ordered Mo0.75W0.25Te2 (space group Imm2), uniaxial [100] strain of -2.4%
functional: r2SCAN+rVV10
hole mass (harmonic mean over directions): 0.650 m_e
uniaxial stress, positive in tension: -3.234 GPa

Fe3Sn2 (space group R-3m)
functional: TASK
net magnetic moment: 1.5 μB/atom
lab value: net moment 1.26 μB/atom (roughly, at 5 K, by magnetometry, on a single crystal)

zinc antimonate (space group C2/m), at 10 gigapascals
functional: HSE06 hybrid DFT
lattice constant a: 9.714 Å
lattice constant b: 3.752 Å
lattice constant c: 6.305 Å
density: 6.559 g/cm³
mean distance to the nearest neighbour: 1.903 Å
shortest distance from Zn to its first shell of neighbours: 1.940 Å
lab value: ZnSb2O6 (ordonezite, P42/mnm) at ambient pressure: density 6.64 g/cm³

Hg3Pb4S3Se4 (space group R3m)
functional: r2SCAN meta-GGA
remark: doubtful: it includes the strain energy of another functional's geometry
formation energy: -0.4 eV/atom